Computed values

| Formula | Symmetry | Case | Functional | Remark | Result | experiment |
|---|---|---|---|---|---|---|
| La2Mn2O3Se2 | I4/mmm | - | r2SCAN meta-GGA | - | largest local spin magnetic moment μ_spin 4.112 μ_B | ordered moment = 4.147 μB (for Mn, 6 K, neutron powder diffraction) |
| CuSiO3 | Pmma | +3% uniaxial strain along [010] | rMS-RPBEl | not the ground state | largest local spin magnetic moment μ_spin 0.697 μ_B | - |
| MnTe | Cmc21 | +1.6% uniaxial strain along [100] | optB88-vdW+U | - | largest local spin magnetic moment μ_spin 4.536 μ_B; energy relative to the unstrained structure 0.752 meV/atom; uniaxial stress (tension positive) 0.469 GPa | unstrained MnTe (NiAs type, P63/mmc): ordered moment = 5 μB (for Mn) |
| CaMnC2O6 | R-3 | - | r2SCAN meta-GGA | - | largest local spin magnetic moment μ_spin 4.435 μ_B | - |
| strontium chromium niobium oxide (Sr2CrNbO6) | C2/m | uniaxially strained by +3% along [010] | HSE06 hybrid DFT | not the ground state | largest local spin magnetic moment μ_spin 2.553 μ_B; energy relative to the unstrained structure 8.879 meV/atom; uniaxial stress (tension positive) 7.771 GPa | - |
| intermetallic TiCrNiAl | F-43m | - | LAK | - | largest local spin magnetic moment μ_spin 3.736 μ_B | - |
| zirconium vanadium iodide (ZrVI6) | P-31m | - | rVV10 | not the ground state | largest local spin magnetic moment μ_spin 2.514 μ_B | - |
| Mn2SnS4 | Cmmm | - | r2SCAN meta-GGA | - | largest local spin magnetic moment μ_spin 4.426 μ_B | - |
| CoPt3O6 | Cmmm | - | HSE06 hybrid DFT | not the ground state | largest local spin magnetic moment μ_spin 2.743 μ_B | - |
| Mn3HgTe4 | P1 | - | mTASK | - | largest local spin magnetic moment μ_spin 4.586 μ_B | - |
| MgFeO4 | Pnc2 | - | HSE06 hybrid DFT | - | largest local spin magnetic moment μ_spin 2.491 μ_B | - |
| BaSrIrNiO6 | F-43m | - | vdW-DF-C09 | - | largest local spin magnetic moment μ_spin 1.675 μ_B | - |